Fe2CrO6 in No. 98 / DFT (PBE) / formation enthalpy -1.44 eV atom⁻¹
MgBe3SiC3 in No. 11 / DD-RSH-CAM / calculated Eg 2.63 eV
Na4PdSe2S in Immm / HSE06 hybrid DFT / calculated Eg 1.02 eV
CsFeO2 in No. 46 / DFT (PBE) / maximum local moment m_max 3.18 Bohr magnetons / μ_0M_s 0.00 T / energy gain of the FM state over the most stable alternative spin configuration -681 meV per magnetic atom; vs experiment: CsFeO2 (Pbca): ordered moment 3.9 μB (for Fe, neutron powder diffraction)
La2BeNiO6 in Fm-3m / r2SCAN meta-GGA / mean atomic volume 10.4 Å³/atom
Na7CuF9 in No. 160 / r2SCAN meta-GGA / net magnetic moment μ 0.00 Bohr magnetons per atom
PbAs2O6 in No. 162 / r2SCAN+rVV10 / mean atomic volume 12.6 Å³/atom
KFe4Sb12 in Im-3 / r2SCAN meta-GGA / calculated Eg 0.00 eV
Rb2NiP2 in Cmcm / r2SCAN meta-GGA / average sound velocity vm 2.14 km s⁻¹ / maximum speed of sound in any direction 3.93 km s⁻¹ / minimum sound velocity over all directions 1.45 km s⁻¹ / polycrystalline acoustic impedance 12.4 MRayl / Cahill's glass limit of the phonon thermal conductivity at 300 K 0.44 W/(m·K)
Na3Fe6O10 in No. 15 / r2SCAN+U / maximum local moment m_max 4.00 Bohr magnetons / μ_0M_s 1.19 T / energy gain of the FM state over the most stable alternative spin configuration -26 meV per magnetic atom
BaSbO3 in No. 225, gap: HSE06, wavelength: 589, thickness: 500 / r2SCAN with independent particles and HSE06's gap, at 589 nm / n at 589 nm (for ħω < direct Eg) 2.67 / birefringence Δn at 589 nm for a photon energy below the direct gap 0.000
Mg2Ir2Si in No. 15, no spin / r2SCAN meta-GGA / B0 126 GPa
antiperovskite Ca3PN in No. 62 / r2SCAN meta-GGA / formation enthalpy -1.25 eV atom⁻¹
Ni4Ga3Ge in R3 / DFT (PBE) / formation enthalpy -0.37 eV atom⁻¹
Rb2AgFeCl6 in No. 166 / r2SCAN+rVV10 / net magnetic moment μ 0.00 Bohr magnetons per atom
HgSi2O5 in P1 / r2SCANh / mean atomic volume 17.0 Å³/atom